Simulation summary

Within DFT (PBEsol), Y3NbO7 (Cmcm) (+2.4% biaxial strain in the (001) plane, other dimensions held) (remark: doubtful) is found to have a me* of 1.42 m0.
Within DFT (PBEsol), Ba3Sn2O7 (Cmmm) (-0.8% biaxial strain in the (100) plane) is found to have a V/N of 15 Å3/atom.
NiCo3Ge3Si (R3) was studied in HSE12s, where its computed bandgap energy equals 0.0 eV.
Ru7Co (Fm-3m) was studied in optB88-vdW, where its density of states within about 0.2 eV of the Fermi energy equals 1.060 states/eV per atom.
CaAl2P2 (R-3m) was studied in PET-OMAD-S (machine-learned potential), where its bulk elastic modulus equals 68 GPa.
HfFePd6 (P4/mmm) ((001) in-plane biaxial strain of -2.4%) was studied in WC, where its computed bandgap energy equals 0.0 eV.
MnCu2Zn (P4/mmm) (-1.5% (001) biaxial strain, out-of-plane dimension fixed) was studied in BEEF-vdW, where its density of states within about 0.4 eV of the Fermi energy equals 0.621 states/eV per atom and its highest spin magnetic moment among all atomic sites equals 3.077 μ_B.
Ge5Si4C3 (Pm) was studied in DFT (PBEsol), where its V/N equals 16 Å3/atom.
Within DFT (r2SCAN), Co3Ag2Cu2 (Cm) (at a pressure of 15 GPa) is found to have a computed bandgap energy of 0.0 eV.
AgSbS2 (I4_1/amd) was studied in DFT (r2SCAN), where its V/N equals 21 Å3/atom. Measurements on AgSbS2 (C2/c) find a volume of 23.17 Å³/atom (diffraction).
MnFeCd (Pnma) was studied in DFT (PBEsol) (remark: without LO-TO splitting), where its maximum zone-center phonon frequency (no LO-TO splitting) equals 241 cm⁻¹.
Fe3N (P6_322) (parallel spin alignment) was studied in DFT (PBEsol), where its highest spin magnetic moment among all atomic sites equals 1.933 μ_B, its density of states within about 0.4 eV of the Fermi energy equals 0.915 states/eV per atom and its DOS spin polarization near EF equals -36.60 %. In experiments on Fe3N (P6322), the ordered moment is 2.2 μB (powder, for Fe, 4.2 K, time-of-flight neutron diffraction).
Al4BP5 (I-4m2) (in the unit cell of Ga4BP5) was studied in DFT (r2SCAN), where its bulk elastic modulus equals 105 GPa.
SmNi3B2 (P6/mmm) was studied in MACE-MPA-0 (machine-learned potential) (remark: doubtful: it relaxed to a cell whose proportions differ from the given one's by over 8%), where its softest optical mode frequency at q = 0 (negative if unstable) equals 125.0 cm⁻¹.
Pb2Sn2STe3 (Pmmm) was studied in AM05, where its formation energy from the elements equals -0.3 eV/atom.
Within CHGNet 0.3.0 (machine-learned potential), Sr3TiAl2O9 (P-3m1) (+1% strain applied along the [0001] axis) is found to have a V/N of 12 Å3/atom.
Within BLYP, Zr2AgAuZn4 (Amm2) is found to have a computed bandgap energy of 0.0 eV.
Within HSE06+D3(BJ), C7H4Br2O (P2_1/m) is found to have a V/N of 13 Å3/atom. In experiments on C7H4Br2O (P21/m), the volume is 12.96 Å³/atom (123 K, diffraction).
Within PET-OMat-S (machine-learned potential), CaGe2O5 (P-1) ((001) in-plane biaxial strain of -2.25%) is found to have a V/N of 12 Å3/atom. Experiment gives unstrained CaGe2O5 (P-1) a volume of 11.35 Å³/atom (diffraction).
α-Bi2SeO5 ((010) in-plane biaxial strain of +3%) was studied in rVV10, where its total energy per atom referenced to zero strain equals 8.897 meV per atom and its average in-plane stress (σxx + σyy)/2 (tensile > 0) equals 2.728 GPa.
Within PET-MAD-S 1.6 (machine-learned potential), SrTiH4 (R-3m) (at a pressure of 6 GPa) (remark: without LO-TO splitting) is found to have a maximum zone-center phonon frequency (no LO-TO splitting) of 1496 cm⁻¹.
Within DFT (r2SCAN), Sc2Hf2Pd9Pt3 (Fmm2) is found to have a density of states within about 0.4 eV of the Fermi energy of 0.456 states/eV per atom and a total-energy difference E − E(ordered I4/mmm) of 3.628 meV per atom.
Within Tersoff (force field), β-BeO is found to have a V/N of 8 Å3/atom. Experimentally, BeO (P42/mnm) has a volume of 6.97 Å³/atom (diffraction).
Within DFT (PBEsol), Zr3Pd4In2 (P-3m1) (at a pressure of 6 GPa) is found to have a density of states within about 0.2 eV of the Fermi energy of 0.521 states/eV per atom.